InSbTe₃ (space group R3m)
functional: PBE+D3(BJ)
lattice constant a: 4.277 Å
lattice constant c: 29.16 Å
density: 6.680 g/cm³
mean distance to the nearest neighbour: 2.985 Å
mean spacing of the layers: 9.721 Å

ordered Hf₀.₇₅Zr₀.₂₅S₂ (space group C2/m)
functional: SevenNet-l3i5+D3(BJ) (machine-learned potential)
volume: 21.8 Å³ per atom

ordered Mg₀.₅Cd₀.₅S₀.₅Se₀.₅ (space group P3m1), (112̄0) surface, 12.5-Å-thick slab
functional: r2SCAN
ionization potential: 6.17 eV

ordered Sc₀.₆Al₀.₂In₀.₂N (space group Cm)
functional: PBE
volume: 11.2 Å³ per atom

Be₃ZnSTeSe₂ (space group Cm), (010) surface, 7.6-Å-thick slab
functional: r2SCAN+D4
electron affinity: 3.94 eV

K₄ZnAs₂ (space group R3̄m), (112̄0) surface, 11.4-Å-thick slab
functional: PBEsol+D3(BJ)
ionization potential: 2.27 eV

MnFeTe2 (space group P-3m1), (10-10) surface, 7.2 Å film
functional: LDA
remark: doubtful
density of states within about 0.2 eV of the Fermi level: 1.163 states/eV per atom
spin polarisation near the Fermi level: -28.67 %

PdSeS (space group P21/c), (010) surface, 8.6 Å film
functional: PBEsol
mean distance to the nearest neighbour: 2.264 Å
distance between the film's outermost nuclei: 7.725 Å
shortest distance between two atoms: 2.069 Å

indium(III) phosphide, (110) surface, 8.4-Å-thick slab
functional: PBE
mean distance to the nearest neighbour: 2.550 Å
distance between the film's outermost nuclei: 6.802 Å
shortest distance between two atoms: 2.540 Å

Mg3ZnCd2Te6 (space group Cm), (010) surface, 20.4 Å film
functional: PBEsol
calculated smallest direct gap: 1.616 eV

ZrRuNiSi₂ (space group I4̄m2)
functional: PBE
lattice constant a: 3.837 Å
lattice constant c: 9.981 Å
density: 6.941 g/cm³
mean distance to the nearest neighbour: 2.456 Å
shortest distance between two atoms: 2.332 Å

cuprite (dicopper oxide), (111) surface, 9.8-Å-thick slab
functional: PBEsol
electron affinity: 4.35 eV
observed: Cu2O (Pn-3m): electron affinity = 3.1 eV (approximate value)

ZnPS3 (space group C2/m), sheet, 2 layers
functional: r2SCAN+D3(BJ)
ionization potential: 6.30 eV

Zn₃SeTe₂ (space group P3m1), (112̄0) surface, 6.3-Å-thick slab
functional: HSE06@PBE
calculated band gap: 2.41 eV

hcp magnesium metal, neutral Nᵢ, 36-atom host supercell
functional: r2SCAN
largest shift of a host atom: 0.098 Å

Cd₂HgS₃ (space group P3m1), neutral Hg(S) (site 1 of 6), vs. pure elements, 36 atoms/cell
functional: PBE
remark: doubtful: it includes the strain energy of another functional's geometry
defect formation energy: 3.20 eV

zinc-blende CdS (space group F-43m)
functional: HSE06
calculated band gap: 2.21 eV
observed: band gap = 2.42 eV (sphalerite, 298 K)

In2GaAs3 (space group Imm2)
functional: MACE-MPA-0 (machine-learned potential)
volume: 27.7 Å³ per atom

SnTi₂O₆ (space group C2), Sb(Ti), 1 in every 8 substituted
functional: r2SCAN
calculated widest gap near the Fermi level: 2.570 eV
calculated gap between filled and empty levels: 0.570 eV

tetradymite-type Bi₂Te₂Se (space group R3̄m), 2D slab, 2-layer stack
functional: r2SCAN+D3(BJ)
hole mass (harmonic mean over directions): 0.574 m_e

ZrTiNO (space group R3m), neutral Ti(Zr), 28-atom host supercell
functional: r2SCAN
mean outward shift of the defect site's first shell of neighbours: -0.067 Å
largest shift of a host atom: 0.085 Å

GeO2 (space group Cmmm), under +0.75% of biaxial strain in the (110) plane
functional: LAK
calculated widest gap near the Fermi level: 1.978 eV
calculated gap between filled and empty levels: 1.978 eV
observed: unstrained GeO2 (rutile, P42/mnm): band gap = 4.68 eV (10 K, optical absorption)

BaAg2As2 (space group I4/mmm), neutral As vacancy, 25-atom cell
functional: PBE
mean outward shift of the defect site's first shell of neighbours: -0.148 Å
largest shift of a host atom: 0.209 Å

TiO2, (110) film, about 13 Å thick
functional: LDA
calculated smallest direct gap: 2.023 eV